Computed values

Cl4Cs2Hg [#62] was studied in vdW-DF2, where its formation enthalpy equals -1.61 eV atom⁻¹.
Within B3LYP, AgRb2S4V [#70] is found to have a formation enthalpy of -1.17 eV atom⁻¹.
hexagonal close-packed Os was studied in AM05, where its elastic stiffness c33 equals 913 GPa, its elastic stiffness c44 equals 282 GPa and its elastic stiffness c66 equals 282 GPa. Measurements on Os (P63/mmc) find a C33 of 819.9 GPa (single crystal, 300 K), a C44 of 259.2 GPa (single crystal, 300 K) and a C66 of 268 GPa (single crystal).
Bi2CdS4 [#12] was studied in BEEF-vdW, where its formation enthalpy equals -0.46 eV atom⁻¹.
Within r²SCAN+D4, L10 HgPt is found to have a V/N of 17.4 Å³ per atom. Measurements on it find a volume of 16.88 Å³/atom (diffraction).
Within HSE06, changed by as much as spin-orbit coupling changes the semilocal one, rock-salt ILi (geometry from r2SCAN plus rVV10 nonlocal correlation) is found to have a theoretical bandgap energy of 4.97 eV. As measured, ILi (Fm-3m) has a band gap of 5.9 eV.
Within GGA-PBEsol, Au2Zr [#139] is found to have a formation enthalpy of -0.64 eV atom⁻¹.
Within SCAN, zinc-blende InP is found to have a theoretical minimum vertical gap between the valence and conduction bands of 0.95 eV. Experiment gives it a band gap of 1.35 eV (cubic (-43m)).